DFT results

YAu$_{2}$Ge$_{2}$ in #139, at 6 GPa by LDA => cell volume per atom 18.0 Å³/atom
ordered Si$_{0.5}$Ge$_{0.5}$ in #156, at 3 GPa by Tersoff (force field) => cell volume per atom 20.6 Å³/atom
Zn2Ge2P3Sb in C2 by PET-OMat-S+D3(BJ) (machine-learned potential) => cell volume per atom 21.6 Å³/atom
Pb$_{7}$SnSe$_{8}$ in #225 by PBEsol => cell volume per atom 28.1 Å³/atom
SbAsO4 in I41/a by PBEsol => cell volume per atom 12.1 Å³/atom; vs expt.: SbAsO4 (P21/m): volume 14.65 Å³/atom (diffraction)
half-Heusler LiCdSb by r2SCAN => cell volume per atom 24.9 Å³/atom
PtPdAg$_{4}$ in #47 by EAM (force field) => cell volume per atom 15.8 Å³/atom
Zn4SSe2Te in P4/mmm by PBEsol => cell volume per atom 18.9 Å³/atom
pyrite-type silicon diphosphide by r2SCAN+D3(BJ)-ATM+SOC => cell volume per atom 15.4 Å³/atom; vs expt.: volume 15.36 Å³/atom (diffraction)
InGaAlSb$_{3}$ in #8 by LDA => cell volume per atom 29.7 Å³/atom
HfTiN2S in I4mm by SCAN => cell volume per atom 18.1 Å³/atom
Ag$_{2}$HgGeTe$_{4}$ in #121, +1% biaxial strain in the (100) plane by optPBE-vdW => cell volume per atom 34.0 Å³/atom